Al3Ir (P63/mmc)
functional: PBEsol
remark: doubtful: it includes the strain energy of another functional's geometry
formation energy: -0.64 eV per atom

Co3Pd3Sn2 (R3m)
functional: LDA
electronic DOS in a window of about ±0.2 eV centered on the Fermi energy: 1.062 states/eV per atom
spin polarization near the Fermi level: -56.32 %
maximum spin magnetic moment on a single atom: 1.582 μB

CoNiRuSi6 (P3m1)
functional: MACE-MPA-0 (machine-learned potential)
volume: 13.8 A^3/atom

OsTeTi (F-43m)
functional: PBE
theoretical E_gap: 0.41 eV

GeN4SiSn (P21/m), under biaxial strain of -2% in the (001) plane
functional: MACE-MPA-0+D3(BJ) (machine-learned potential)
volume: 12.8 A^3/atom

Cl2CuLi (R-3m), at 12 GPa
functional: r²SCAN+D3(BJ)
volume: 13.8 A^3/atom

ScGaO3 (C2/m), +1.12% shear strain between [001] and [010]
functional: PBEsol
E_strained − E_unstrained: 0.278 meV atom⁻¹
shear stress τ: 0.654 GPa

Ga2O6PbZn (P-6m2)
functional: HSEsol
theoretical E_gap: 0.00 eV

SnGeO2, sheet, +2.4% uniaxial strain along a shortest lattice vector, other dimensions held
functional: r²SCAN
IP: 5.71 eV

InCl3 (indium(III) chloride), 2D sheet
functional: PBEsol
remark: without LO-TO splitting
highest optical phonon frequency at Γ: 294 cm-1

CuAu-ordered GaInP2, under uniaxial strain of +1.5% in the [110] direction, other dimensions fixed
functional: GFN1-xTB (tight binding)
remark: without LO-TO splitting
highest optical phonon frequency at Γ: 328 cm-1
experiment: unstrained GaInP2 (alloy, F-43m): highest zone-centre phonon = 372 cm⁻¹ (infrared transmission)

MgSSnTe (P4/mmm), at 1.5 GPa
functional: LDA
volume: 23.8 A^3/atom

PtS2Se2Sn (P3m1), -1.2% axial strain in the [1-100] direction
functional: PBE+D3(BJ)
theoretical min. direct gap: 1.087 eV

Nb2S5 (Pmmn), at 4 GPa
functional: PET-OMat-S (machine-learned potential)
volume: 24.8 A^3/atom

Al2GaN4Sc (P3m1)
functional: PET-OMat-S (machine-learned potential)
lowest optical phonon frequency at Γ (imaginary shown as negative): 115.4 cm-1

LaYS3 (lanthanum yttrium sulfide) (P3m1)
functional: PBE
hole effective mass (harmonic mean over directions): 0.448 mₑ
G_VRH: 13.14 GPa
Young's modulus E in the Hill approximation: 36.80 GPa
c11: 92.91 GPa
c12: 64.74 GPa

CdS2Zn (P-4m2), -1% axial strain in the [110] direction
functional: GLLB-SC
hole effective mass (harmonic mean over directions): 0.396 mₑ

wurtzite cadmium selenide, +1% axial strain in the [0001] direction
functional: PBEsol
theoretical E_gap: 0.51 eV
experiment: unstrained CdSe (wurtzite, P63mc): band gap = 1.73 eV

Ga2NiTe4 (P-42m)
functional: PBE
density ρ: 5.685 g cm⁻³
average nearest-neighbor distance ⟨d_NN⟩: 2.556 Å
unit cell dimension a: 5.799 Å
c: 6.154 Å
average Ni-site bond length (4 nearest neighbors): 2.511 Å

N2OSiZr (Cc)
functional: mBJ
hole effective mass (harmonic mean over directions): 2.507 mₑ

PSnTi2 (P63/mmc)
functional: WC
electronic DOS in a window of about ±0.2 eV centered on the Fermi energy: 0.785 states/eV per atom

Hg2AsCl (P3m1)
functional: WC
electronic DOS in a window of about ±0.2 eV centered on the Fermi energy: 0.279 states/eV per atom
mean Fermi velocity ⟨v_F⟩: 6.721 10⁵ m/s

BaCaO6Zr2 (P4/mmm)
functional: MACE-MPA-0 (machine-learned potential)
energy per atom referenced to the Amm2 structure: 24.15 meV atom⁻¹

Hf2O8TiV (Pm), under biaxial strain of +1.5% in the (010) plane
functional: PBEsol
volume: 18.6 A^3/atom